DFT results

As measured, SiC (F-43m) has a band gap of 2.39 eV (3C). When 3C-SiC (F-43m) is calculated with GW (G0W0@PBEsol), the calculated VBM–CBM gap is 2.2 eV.

We ran PET-OMAD-S (machine-learned potential) on Cd2HgS2Se (P3m1) (+1.6% biaxial strain in the (0001) plane, other dimensions held) and found that its lowest Γ-point phonon frequency excluding acoustic modes (imaginary reported as negative) is 26.04 cm^-1.

When half-Heusler TbNiSb (F-43m) is calculated with r2SCAN meta-GGA, the highest spin moment of any atom is 6.012 Bohr magnetons.

We ran DFT (PBEsol) on SrFeO₂ (P4/mmm) ((001) in-plane biaxial strain of +1.6%) and found that its (001) out-of-plane strain is -1.249 %.

We ran RPBE on CsScBr2Cl (P4/mmm) (+2.25% biaxial strain in the (110) plane) and found that its mean atomic volume is 35 Å³/atom.

When Sr6Ru2ZnO12 (C2/m) (+1.5% biaxial strain in the (001) plane) is calculated with DFT (PBE), the unit-cell parameter a is 16.93 Å, the b-axis lattice constant is 5.635 Å, the lattice parameter c is 6.924 Å, the crystallographic density D_x is 5.423 g/cm^3, the nearest-neighbor distance averaged over all atoms is 2.115 Å and the distance from zinc to the closest atom in its first coordination shell is 2.067 Å.

When GaAlPSb (Pmm2) is calculated with DFT (PBE), the Voigt–Reuss–Hill shear modulus is 37.62 GPa, the Young's modulus E in the Hill approximation is 93.11 GPa, the Hill-averaged Poisson ratio is 0.237, the hardness (Vickers, empirical estimate) is 5.681 GPa and the polycrystalline longitudinal sound velocity is 5.175 km/s.

We ran PET-MAD-S 1.6 (machine-learned potential) on Al₂SbCl (P-6m2) (remark: doubtful: it includes the strain energy of another functional's geometry) and found that its enthalpy of formation is 0.0 eV per atom.

We ran DFT (PBEsol) on Ni₃Ag₃Sn₂ (Pm) and found that its mean atomic volume is 15 Å³/atom.

We ran DFT (PBE) on K₃MoBr₆ (Fm-3m) (cell parameters taken from K₃MoCl₆) and found that its net magnetic moment μ is 0.3 μ_B/atom.

When CoNi₄Si₁₀ (I4/m) (at 10 GPa) is calculated with r2SCAN meta-GGA, the unit-cell parameter a is 8.319 Å, the lattice parameter c is 5.260 Å, the crystallographic density D_x is 5.242 g/cm^3, the nearest-neighbor distance averaged over all atoms is 2.268 Å, the distance from silicon to the closest atom in its first coordination shell is 2.266 Å and the largest Si–ligand distance in the first coordination shell is 2.286 Å.

Experiment gives LiNbO3 (R3c) a volume of 10.62 Å³/atom (300 K, diffraction). When LiNbO3 (P4mm) is calculated with DFT (PBEsol) (remark: doubtful: the cells may differ in a second way, such as a distortion that only some of them made, so their differences needn't come from the stated change), the mean atomic volume is 12 Å³/atom.

We ran DFT (PBE) on CdZnSeTe (P3m1) (remark: without LO-TO splitting) and found that its highest phonon wavenumber at q = 0 (without LO–TO splitting) is 215 cm^-1.

We ran r2SCAN meta-GGA on SnWO5 (Pmc21) (-1% uniaxial strain along [001]) (remark: without LO-TO splitting) and found that its highest phonon wavenumber at q = 0 (without LO–TO splitting) is 1037 cm^-1.

When Ag₂CuBr₃ (P-3m1) is calculated with PBE+D3(BJ), the calculated VBM–CBM gap is 0.4 eV.

We ran DFT (PBEsol) on YScO₃ (P3m1) and found that its mean atomic volume is 12 Å³/atom.

We ran DFT (PBEsol) on BaSrMn₂O₆ (Fm-3m) (remark: not the ground state) and found that its crystallographic density D_x is 6.345 g/cm^3, its nearest-neighbor distance averaged over all atoms is 2.076 Å, its unit-cell parameter a is 7.669 Å and its Mn-site bond length averaged over the 6 nearest neighbours is 1.917 Å.

Experiment gives Co3O4 (Fd-3m) a = 8.09 Å (H1_1 (spinel type), diffraction) and a density of 6.07 g/cm³ (288 to 298 K). When spinel Co₃O₄ is calculated with DFT (PBE) (remark: doubtful), the unit-cell parameter a is 8.033 Å, the crystallographic density D_x is 6.171 g/cm^3, the nearest-neighbor distance averaged over all atoms is 1.892 Å, the distance from oxygen to the closest atom in its first coordination shell is 1.876 Å and the largest O–ligand distance in the first coordination shell is 1.932 Å.

Measurements on PbSe (Fm-3m) find a volume of 28.67 Å³/atom (298 K, diffraction). When clausthalite (PbSe) is calculated with PET-OMat-S (machine-learned potential), the mean atomic volume is 30 Å³/atom.

Experiment gives unstrained ZrSiS (tetragonal PbFCl-type, P4/nmm) a highest zone-centre phonon of 347 cm⁻¹ (single crystal, 300 K, Raman spectroscopy). We ran PET-MAD-S 1.6 (machine-learned potential) on ZrSiS (P4/nmm) (-0.8% uniaxial strain along [100]) (remark: without LO-TO splitting) and found that its highest phonon wavenumber at q = 0 (without LO–TO splitting) is 330 cm^-1.

We ran DFT (PBEsol) on La2MnTi3O10 (I-4m2) and found that its electron effective mass is 0.58 m_e.

When HfMoCN (R3m) is calculated with DFT (PBE), the mean atomic volume is 11 Å³/atom.

We ran DFT (PBEsol) on Ag₂ZnC₄N₄S₄ (C2/c) (uniaxially strained by -0.75% along [100]) (remark: doubtful) and found that its harmonic average of the effective mass of holes over crystal directions is 2.977 m_e.

We ran PET-OMat-S (machine-learned potential) on ZrMoH (Amm2) and found that its lowest Γ-point phonon frequency excluding acoustic modes (imaginary reported as negative) is 158.5 cm^-1.

Measurements on MnPS3 (C2/m) find a = 6.077, b = 10.524, c = 6.796 Å (on the paper's own axes). We ran rev-vdW-DF2 on MnPS₃ (C2/m) ((001) in-plane biaxial strain of +1%) and found that its unit-cell parameter a is 6.053 Å, its b-axis lattice constant is 10.50 Å, its lattice parameter c is 6.676 Å, its crystallographic density D_x is 2.987 g/cm^3, its nearest-neighbor distance averaged over all atoms is 2.156 Å and its distance from sulfur to the closest atom in its first coordination shell is 2.049 Å.

We ran DFT (PBE) on BaGaGeH (P3m1) ((11-20) in-plane biaxial strain of +3%) (remark: without LO-TO splitting) and found that its highest phonon wavenumber at q = 0 (without LO–TO splitting) is 1062 cm^-1.

We ran PET-OMat-S (machine-learned potential) on RuCo₂Si₆ (P-3m1) and found that its mean atomic volume is 14 Å³/atom.

In the lab, Au (Fm-3m) shows a volume of 16.96 Å³/atom (diffraction). When Au (Fm-3m) is calculated with PET-OMat-S (machine-learned potential), the mean atomic volume is 18 Å³/atom.

We ran DFT (PBEsol) on Sr₂Fe₂OS₂F₂ (I4/mmm) (moments aligned ferromagnetically) (remark: doubtful: it includes the strain energy of another functional's geometry) and found that its enthalpy of formation is -2.1 eV per atom.

As measured, ZnO (P63mc) has a static permittivity of 8.84. We ran DFT (PBE) on ZnO (F-43m) (remark: doubtful) and found that its static dielectric constant ε_0 is 12.

We ran TPSS on Sc₂ZnPb (P4/mmm) (uniaxially strained by +3% along [100]) and found that its density of states within about 0.2 eV of the Fermi energy is 0.657 states/eV per atom and its average Fermi velocity is 3.109 10⁵ m/s.

When SnCdS₂ (P4/mmm) is calculated with MACE-MPA-0 (machine-learned potential), the enthalpy of formation is -0.4 eV per atom.